Computed values

Task: estimate the HSE06 hybrid DFT result for Cd3(BO3)2 (R-3c).
Answer: calculated band gap 3.3 eV

Q: What does r2SCAN+rVV10 give for CuNb5Sn4 (#123)?
A: The calculated band gap is 0.0 eV.

Task: estimate the r2SCAN+rVV10 result for Na2NbTaTe4 (#59).
Answer: calculated band gap 0.6 eV

Task: estimate the DD-r2SCANH with spin-orbit coupling result for La2O9Ti3 (#140).
Answer: calculated band gap 4.3 eV

Task: estimate the r2SCAN meta-GGA result for CsSiTe2 (I-42m).
Answer: calculated band gap 2.2 eV

Task: estimate the an optimally tuned hybrid with spin-orbit coupling result for kesterite-type Ag2GeS4Zn.
Answer: calculated band gap 2.5 eV
Experiment gives Ag2GeS4Zn (phase not stated) a band gap of 2.5 eV (powder).

Q: What does r2SCANh give for AlReO4 (C2/m)?
A: The calculated band gap is 0.6 eV.

Task: estimate the HSE06 hybrid DFT result for CoGdNaO6W (#4).
Answer: calculated band gap 3.8 eV

Task: estimate the DD-RSH-CAM with spin-orbit coupling result for AsS7 (#1).
Answer: calculated band gap 3.8 eV

Q: What does r2SCAN+U+rVV10 give for CuLu3O6 (#2)?
A: The calculated band gap is 0.6 eV.

Q: What does GW (G₀W₀@r2SCAN) give for BaLu2Se4 (#62) (start: r²SCAN)?
A: The calculated band gap is 2.7 eV.

Task: estimate the HSE06 hybrid DFT result for InNbRu2 (#225).
Answer: calculated band gap 0.2 eV

Task: estimate the HSE06 hybrid DFT result for O13Si3SrY4 (#174).
Answer: calculated band gap 6.2 eV

Task: estimate the r2SCAN+rVV10 result for BaN5ReW3 (#99).
Answer: calculated band gap 0.0 eV

Q: What does HSE06 hybrid DFT give for lammerite (Cu3(AsO4)2) (P21/c)?
A: The calculated band gap is 3.8 eV.

Task: estimate the HSE06 hybrid DFT result for K2NbO6Ta (#6) (NM calculation).
Answer: calculated band gap 3.7 eV
As measured, KTa0.5Nb0.5O3 (alloy) has a band gap of 3.6 eV.

Task: estimate the HSE06 hybrid DFT result for AgGa2NaO4 (#7).
Answer: calculated band gap 2.6 eV

Q: What does G0W0 with spin-orbit coupling give for BiLi8O12Pb2Tl (#3)?
A: The calculated band gap is 2.4 eV.

Q: What does r2SCAN meta-GGA give for Ca4MgSe3Te2 (#44)?
A: The calculated band gap is 1.9 eV.

Task: estimate the G0W0 with spin-orbit coupling result for AlCa2NbO6 (#148).
Answer: calculated band gap 5.6 eV

Q: What does r2SCAN meta-GGA give for AlSiY (#109)?
A: The calculated band gap is 0.0 eV.

Task: estimate the r2SCANh result for Al2BaC2 (#164).
Answer: calculated band gap 0.4 eV

Q: What does DD-RSH-CAM with spin-orbit coupling give for MgO2Zn (#123)?
A: The calculated band gap is 5.1 eV.
Measurements on Mg0.5Zn0.5O (alloy) find a band gap of 4.5 eV (film, metastable solid solution).

Q: What does r2SCANh give for GaInO5Zn2 (#160)?
A: The calculated band gap is 2.6 eV.
Experiment gives GaInO5Zn2 (P63/mmc) a band gap of 3.23 eV (powder, optical gap).